Computed values

compound; symmetry; method; remark; result; expt.
Sr3Ga3TaSi2O14; P321; revPBE+D3; -; energy of formation -2.65 eV per atom; -
calcium vanadium oxide CaV₂O₆; C2/m, monoclinic; HSE; it relaxed far from the starting structure; "lattice constant a 10.697 Å; lattice constant b 3.632 Å; lattice constant c 7.140 Å; cell angle β 100.89 degrees"; a = 10.049, b = 3.671, c = 7.033 Å (powder XRD, on the paper's own axes)